Q: What does PBEsol give for tetragonal tungsten disilicide (I4/mmm, No. 139)?
A: The DOS within ~0.4 eV of EF is 0.127 states/eV per atom.

Task: estimate the PBE result for Zr6Co4GeSi5 (Cm).
Answer: DOS within ~0.4 eV of EF 0.753 states/eV per atom

Task: estimate the PBEsol result for a neutral Be-on-Ni antisite in BeNi (P4/mmm) (under -0.8% of biaxial strain in the (001) plane, 32-atom cell).
Answer: DOS within ~0.4 eV of EF 0.399 states/eV per atom

Task: estimate the LDA result for Ge at the Si position (site 1 of 2) in PtSi₂Ti (Pmn2₁, No. 31) (25% Ge).
Answer: DOS within ~0.4 eV of EF 0.450 states/eV per atom

Q: What does revTPSS give for GeW (P2₁3, No. 198)?
A: The DOS within ~0.4 eV of EF is 0.599 states/eV per atom.

Task: estimate the PBE+D3 result for NaTl-type lithium aluminide.
Answer: DOS within ~0.4 eV of EF 0.174 states/eV per atom

Task: estimate the PBE result for Zn at the Cu position in CuS₄Ti₂ (I4₁/amd, No. 141) (1 in 4) (remark: doubtful).
Answer: DOS within ~0.4 eV of EF 0.533 states/eV per atom

Q: What does PW91 give for Zr at the Ti position (site 1 of 2) in ordered Hf₀.₂₅Ti₀.₇₅N (Cmmm, No. 65) (1 in 12)?
A: The DOS within ~0.4 eV of EF is 0.411 states/eV per atom.

In experiments on Ta0.5Fe0.5 (alloy, R-3m), the Young's modulus is 271 GPa (nanoindentation).
Q: What does LDA give for FeTa (Pm3̄m, No. 221)?
A: The DOS within ~0.4 eV of EF is 0.901 states/eV per atom, the spin polarisation in the vicinity of the Fermi level is 46.11 %, the G_VRH is 70.33 GPa, the E_VRH is 193.9 GPa, the largest local spin magnetic moment μ_spin is 0.931 μ_B and the enthalpy of mixing ΔH_mix with respect to pure Im3̄m tantalum and Im3̄m iron is -211.4 meV per atom.

Q: What does rSCAN give for Cu₃Pd (P4/mmm, No. 123) (under -2% of biaxial strain in the (001) plane)?
A: The DOS within ~0.4 eV of EF is 0.332 states/eV per atom.

Q: What does PBEsol give for Sb substituting for Sn in Y2Al3SnSi (Cm) (1 in 4)?
A: The DOS within ~0.4 eV of EF is 0.283 states/eV per atom.

Q: What does rev-vdW-DF2 give for Mg at the Bi position in BiSe₄Ta (P6̄m2, No. 187) (under -1.5% of biaxial strain in the (0001) plane, 1 in 4)?
A: The DOS within ~0.4 eV of EF is 0.646 states/eV per atom.

Task: estimate the LAK result for a neutral Te antisite on the S site in ordered HfS₀.₅SeTe₀.₅ (P3m1, No. 156) (under +1.2% of biaxial strain in the (0001) plane (on the ordered crystal's own axes), 24-atom cell).
Answer: DOS within ~0.4 eV of EF 0.115 states/eV per atom

Q: What does LDA give for Ge₃V (Pm3̄n, No. 223)?
A: The DOS within ~0.4 eV of EF is 0.731 states/eV per atom, the spin polarisation in the vicinity of the Fermi level is -17.34 % and the largest local spin magnetic moment μ_spin is 1.211 μ_B.

Task: estimate the PBE result for Al at the Sn position in HgMn₂Sn (Pmmm, No. 47) (1 in 8).
Answer: DOS within ~0.4 eV of EF 0.663 states/eV per atom, total magnetic moment per cell 0.000 μ_B and largest local spin magnetic moment μ_spin 3.485 μ_B

Task: estimate the PBEsol result for a neutral monovacancy in tantalum metal (Ta) (Im3̄m, No. 229) (32-atom cell).
Answer: DOS within ~0.4 eV of EF 1.173 states/eV per atom

Task: estimate the revTPSS result for a neutral native P interstitial in Mo₂P₄TaW (Cm, No. 8) (24-atom cell).
Answer: DOS within ~0.4 eV of EF 0.460 states/eV per atom

Q: What does r2SCAN give for W at the Mo position in GeMoSi (Cmcm, No. 63) (25% W)?
A: The DOS within ~0.4 eV of EF is 0.147 states/eV per atom.

Q: What does LDA give for Ga at the Si position (next to 4 Co) in Co₃NiSi₈ (Pmmm, No. 47) (1 in 16)?
A: The DOS within ~0.4 eV of EF is 0.312 states/eV per atom.

Q: What does PBEsol give for Ag₂Au₂InY (Imm2, No. 44)?
A: The DOS within ~0.4 eV of EF is 0.175 states/eV per atom.

Task: estimate the PBE+D3(BJ) result for Cl at the Te position (next to 3 Sc) in SbScSeTe₂ (R3m, No. 160) (12.5% Cl).
Answer: DOS within ~0.4 eV of EF 0.269 states/eV per atom

Q: What does GFN1-xTB (tight binding) give for Mo₂NbS₈W (P3m1, No. 156)?
A: The DOS within ~0.4 eV of EF is 0.236 states/eV per atom.

Q: What does PBEsol give for Heusler MnNi₂Sn?
A: The DOS within ~0.4 eV of EF is 0.660 states/eV per atom, the spin polarisation in the vicinity of the Fermi level is -29.15 % and the largest local spin magnetic moment μ_spin is 3.553 μ_B.

Q: What does r2SCAN give for B at the C position (next to 3 Mo and 3 Zr) in C₄MoZr₃ (R3̄m, No. 166) (25% B)?
A: The DOS within ~0.4 eV of EF is 0.245 states/eV per atom.

Task: estimate the PBEsol result for Ti at the Nb position (site 2 of 3) in N₆Nb₅Ta (P6̄m2, No. 187) (20% Ti).
Answer: DOS within ~0.4 eV of EF 0.307 states/eV per atom

Task: estimate the PBEsol result for C₅Ta₄Zr (I4/m, No. 87).
Answer: DOS within ~0.4 eV of EF 0.298 states/eV per atom

Task: estimate the LDA result for a neutral H vacancy (4-fold site) in H₄LaSc (R3̄m, No. 166) (24-atom cell).
Answer: DOS within ~0.4 eV of EF 0.360 states/eV per atom

Q: What does r2SCAN give for GeSiZr(110) (F222, No. 22) (8.9 Å film)?
A: The DOS within ~0.4 eV of EF is 0.517 states/eV per atom.

Q: What does PBEsol give for Mo3WSi8 (Immm)?
A: The DOS within ~0.4 eV of EF is 0.127 states/eV per atom.

Q: What does AM05 give for a neutral Zr antisite on the Hf site (site 2 of 2) in ordered Hf₀.₇₅Zr₀.₂₅N (P4/mmm, No. 123) (32-atom cell)?
A: The DOS within ~0.4 eV of EF is 0.307 states/eV per atom.

Q: What does LDA give for AuCdSb (F4̄3m, No. 216) (remark: doubtful)?
A: The DOS within ~0.4 eV of EF is 0.350 states/eV per atom.

Q: What does PBEsol give for In at the Ge position (site 1 of 7) in Ge₇Pb (P3m1, No. 156) (1 in 28)?
A: The DOS within ~0.4 eV of EF is 0.137 states/eV per atom.